[GW (G0W0 from PBEsol)] wurtzite BeS: computed lowest direct bandgap = 6.604 eV
[PET-OMat-S (machine-learned potential)] Hf₂ZrTiN₄ (hafnium zirconium titanium nitride) [P2/m], (001) plane strained biaxially by +2%: strain-induced change in total energy = 11.29 meV per atom, average in-plane stress (tensile positive) = 7.935 GPa
[DFT-PBEsol] Cs₃LuCl₃Br₃ [R3m], under an applied pressure of 0.5 GPa: lattice parameter along the a axis = 8.186 Å, c = 20.69 Å, D_calc = 3.816 g cm⁻³, nearest-neighbor distance averaged over all atoms = 2.868 Å, d_min(Br–first shell) = 2.710 Å, distance from Br to its farthest first-shell neighbor = 2.710 Å
[PBE+D3(BJ)] CuGaO₂ (copper gallium oxide) [P4mm]: c44 = -7.34 GPa
[AM05] KLiBi₂O₆ (potassium lithium bismuth oxide) [R32], with the lattice vectors of KLiNb₂O₆: computed lowest direct bandgap = 0.614 eV
[DFT (LDA)] intermetallic AuAg₉In₂ [P4/mmm], (100) plane strained biaxially by +1.2% (remark: doubtful): D(E) averaged from about 0.4 eV below to about 0.4 eV above EF = 0.250 states/eV per atom
[DFT-PBE] wurtzite InSb, [11̄00] axis strained uniaxially by +1.6%: lowest optical phonon frequency at Γ (imaginary shown as negative) = 30.79 cm⁻¹
[DFT-PBEsol] Ta₂NbC₃ (tantalum niobium carbide) [P3̄m1]: V/N = 11 Å3/atom
[DFT-PBE] La₂YTi₃O₉ (lanthanum yttrium titanium oxide) [P3̄m1], under an applied pressure of 6 GPa: lattice parameter along the a axis = 5.511 Å, c = 6.728 Å, D_calc = 6.139 g cm⁻³, nearest-neighbor distance averaged over all atoms = 2.098 Å, d_min(Ti–first shell) = 1.945 Å, distance from Ti to its farthest first-shell neighbor = 1.949 Å
[EAM (force field)] intermetallic AgAl [R3̄m], starting from the CuPt-type structure (remark: doubtful: it relaxed to a cell whose proportions differ from the given one's by over 8%): V/N = 17 Å3/atom
[DFT (r2SCAN)] B2 NiMn [Pm-3m]: V/N = 12 Å3/atom; vs experiment: volume = 13.23 Å³/atom (diffraction)
[GFN1-xTB (tight binding)] Ga₃Al₄P₄As₃ [R3m]: lowest optical phonon frequency at Γ (imaginary shown as negative) = 35.39 cm⁻¹
[DFT (r2SCAN)] InGa₂As₂Sb [Imm2]: ΔHf = -0.3 eV per atom
[DFT-PBE] TiTa₂V₅C₄ (titanium tantalum vanadium carbide) [P3m1], (0001) plane strained biaxially by -3%: V/N = 12 Å3/atom
[DFT-PBEsol] Ag₆GeWS₈ [Pm] (remark: doubtful): harmonic mean of the directional hole effective masses = 0.757 m₀
[rVV10] MoSe₂ (molybdenum selenide), freestanding sheet: IP = 5.5 eV
[DFT-PBE] simple cubic Bi: D(E) averaged from about 0.2 eV below to about 0.2 eV above EF = 0.594 states/eV per atom, ⟨vF⟩ = 15.85 10⁵ m/s
[DFT-PBEsol] Ba₂ZnMoO₆ (barium zinc molybdenum oxide) [Fm3̄m] (remark: without LO-TO splitting): top zone-centre optical mode = 768 cm⁻¹; vs experiment: highest zone-centre phonon = 785 cm⁻¹ (powder, Raman)
[PET-OMat-S (machine-learned potential)] InGaNSb [R3m]: V/N = 22 Å3/atom
[MACE-MPA-0 (machine-learned potential)] intermetallic TaMo₂W₄Al [P4/mmm]: bulk modulus B0 = 287 GPa
[rev-vdW-DF2] Al3B5N8 [Pmm2], at 6 GPa: distance from N to its farthest first-shell neighbor = 1.706 Å, ΔV/V0 = -10.73 %
[DFT-PBE] ordered CdS₀.₅Se₀.₅ [R3m], [112̄0], [0001] shear strain component = +3.6%: nearest-neighbor distance averaged over all atoms = 2.596 Å, d_min(Se–first shell) = 2.653 Å, distance from Se to its farthest first-shell neighbor = 2.685 Å
[MACE-MPA-0 (machine-learned potential)] chalcopyrite CuGaSe₂, [110] axis strained uniaxially by +0.5%: strain-induced change in total energy = 0.124 meV per atom, applied uniaxial stress (σ > 0 for tension) = 0.349 GPa
[rev-vdW-DF2] Sn4SSe3 [Pm], +2% uniaxial strain along [001] (remark: doubtful): harmonic mean of the directional hole effective masses = 0.360 m₀